DFT results

Calculations on Mn6BGe2 [P-62m] (+0.5% uniaxial strain along [11-20]) with GGA-PBEsol yield a net spin moment of 0.79 μB per atom.

With TASK, we obtain for RbAgSiCl6 [P312, #149] a median energy of optical transitions of 11.81 eV.

Calculations on MnRh2SO8 [P2/m, #10] with r²SCAN yield a mean density of states in a window of roughly ±0.4 eV centred on E_F of 0.309 states/eV per atom, a spin polarisation near the Fermi level of 35.33 % and a largest local magnetic moment (spin contribution) of 3.084 μB.

With GGA-PBEsol, we obtain for V2O5 [Pmma, #51] (at the lattice parameters of Ta2O5) a mean density of states in a window of roughly ±0.4 eV centred on E_F of 0.260 states/eV per atom.

In experiments on LaGaO3 (perovskite, Pnma), the density is 7.208 g/cm³ (from unit-cell volume). With r²SCAN, we obtain for LaGaO3 [Imma, #74] an a of 5.492 Å, a cell length b of 7.768 Å, a c lattice constant of 5.547 Å, a calculated density of 7.203 g/cm3 and an average nearest-neighbor distance of 2.062 Å.

With SG4, we obtain for Rh2Ir4In7Sn [Pm, #6] a mean density of states in a window of roughly ±0.4 eV centred on E_F of 0.629 states/eV per atom.

Calculations on C20H12F2N4O4 [C2/c] (+1% biaxial strain in the (100) plane) with rVV10 (remark: doubtful) yield an electron effective mass m* of 8.49 m0.

Calculations on Ti2Co6B [Fm-3m, #225] with r²SCAN yield a reflectance at 589 nm of 63.71 %, a real refractive index (589 nm) of 4.886, an optical constant k at λ = 589 nm of 4.383, a real refractive index (193 nm) of 1.264 and an optical constant k at λ = 193 nm of 2.058.

With r²SCAN, we obtain for Cu3NbS4 [I-42m, #121] (at the lattice parameters of Cu3NbSe4) a polycrystalline shear modulus in the Voigt-Reuss-Hill approximation of 21.96 GPa, a Young's modulus E in the Hill approximation of 54.12 GPa, a second-order elastic constant C11 of 57.45 GPa, a second-order elastic constant C12 of 21.02 GPa and a second-order elastic constant C13 of 21.78 GPa.

Calculations on Ni3Ag [Pmm2, #25] with r²SCAN yield a ΔE_f of 0.28 eV per atom.

With TPSS, we obtain for Y4Si3 [I-43d] (at 1.5 GPa) a mean density of states in a window of roughly ±0.4 eV centred on E_F of 0.435 states/eV per atom.

Experiment gives Na2SO4 (Fddd) a refractive index of 1.485 (at 589 nm). Calculations on phase III Na2SO4 with GGA-PBEsol yield a lowest q = 0 optical phonon frequency ν_opt (minus sign if imaginary) of 31.87 cm-1, a mean clamped-ion dielectric constant of 2.303 and an orientationally averaged refractive index in the long-wavelength limit of 1.518.

Calculations on BaMgCo5P2 [P4/mmm, #123] with GGA-PBEsol (remark: doubtful) yield a c lattice constant of 8.967 Å.

Calculations on TiPd2 [I4/mmm] (+3% uniaxial strain along [100]) with LDA yield a mean density of states in a window of roughly ±0.2 eV centred on E_F of 0.605 states/eV per atom and an average band velocity magnitude at E_F of 3.551 10⁵ m/s.

In the lab, PbO2 (P42/mnm) at ambient pressure shows a volume of 13.88 Å³/atom (diffraction). With PET-OMAD-S (machine-learned potential), we obtain for PbO2 [Fm-3m, #225] (P = 3 GPa) a cell volume per atom of 12.5 A^3/atom.

With LDA, we obtain for LiGa3 [Cmmm, #65] a mean density of states in a window of roughly ±0.2 eV centred on E_F of 0.335 states/eV per atom and an average band velocity magnitude at E_F of 11.65 10⁵ m/s.

With HSE, we obtain for Zn4O3S [I-42m, #121] (+0.8% uniaxial deformation along [110]) a calculated smallest direct gap of 2.286 eV, a m_h* (harmonic average over directions) of 0.566 m0, an E_strain of 0.279 meV per atom and a uniaxial stress (tension positive) of 0.936 GPa.

Calculations on ZrW2Se8 [P-3m1, #164] with PET-OMat-S+D3(BJ) (machine-learned potential) (remark: without LO-TO splitting) yield a highest phonon wavenumber at q = 0 (without LO–TO splitting) of 333 cm-1.

Calculations on Ir2CoPtSi2 [P3m1] with r²SCAN yield a ΔE_f of -0.40 eV per atom.

Measurements on CrSi2 (P6222) find a highest zone-centre phonon of 456 cm⁻¹ (the highest Raman-active mode, at 295 K, by Raman spectroscopy, on a single crystal). Calculations on CrSi2 [Fddd, #70] with LDA (remark: without LO-TO splitting) yield a highest phonon wavenumber at q = 0 (without LO–TO splitting) of 512 cm-1.

Calculations on MnTe2 [Cmce, #64] with PBEsol+DMFT yield a largest persistent d-electron local moment in the paramagnet of 3.035 μB and a largest instantaneous d-shell magnetic moment of 3.280 μB.

With MS2, we obtain for TaNi3 [Pm-3m, #221] a ΔE_f of -0.15 eV per atom.

Calculations on CrO [P4_2/mmc, #131] ((001) biaxial strain, ε = -0.8%) with GGA-PBEsol yield a calculated bandgap energy of 0.33 eV.

Calculations on Cd3Be2Se4Te [R3m, #160] (uniaxial ε_[0001] = +3%, ε_⊥ = 0) with HSE yield an average nearest-neighbor distance of 2.505 Å, a shortest Be–neighbor distance in the first coordination shell of 2.241 Å and a longest Be–neighbour distance in the first coordination sphere of 2.465 Å.

Calculations on gamma-TiAl (+2.25% uniaxial deformation along [110]) with r²SCAN yield an average strain perpendicular to the loading direction of -0.657 %.

With EAM (force field), we obtain for TiFe5 [F-43m, #216] a cell volume per atom of 12.8 A^3/atom.

With PBEsol+SOC, we obtain for Fe5Pt2 [C2/m, #12] a mean density of states in a window of roughly ±0.2 eV centred on E_F of 0.865 states/eV per atom, a largest local magnetic moment (spin contribution) of 2.725 μB and a largest magnitude of the atomic orbital moment μ_L of 0.069 μB.

Calculations on TaP [I41md] (+3% biaxial strain in the (100) plane, other dimensions held) with LDA yield an E_strain of 39.22 meV per atom and a ⟨σ_∥⟩ (tension positive) of 13.08 GPa.

With r²SCAN, we obtain for ordered In0.625Ga0.375Bi [C2/m, #12] a calculated density of 8.808 g/cm3, an average nearest-neighbor distance of 3.013 Å, an a of 15.40 Å, a cell length b of 8.595 Å, a c lattice constant of 7.396 Å and a lattice parameter β (conventional cell) of 109.0 °.

Calculations on NbW3Mo [Fmm2, #42] (uniaxial ε_[010] = +3%, ε_⊥ = 0) with GGA-PBEsol (remark: doubtful) yield an E_strain of 18.27 meV per atom.

With PET-OMat-S (machine-learned potential), we obtain for Sc3RuGa2Zn3 [P-62m, #189] a second-order elastic constant C44 of 51.22 GPa, a ν_H of 0.322, a v_L (polycrystal) of 4.777 km s⁻¹, a polycrystalline shear wave velocity of 2.450 km s⁻¹ and a Θ_D (elastic) of 313.7 K.

With HSE, we obtain for In3Ga4P4As3 [R3m, #160] ((0001) biaxial strain, ε = -3%) (remark: doubtful: the cell may not be fully relaxed) a calculated smallest direct gap of 0.982 eV.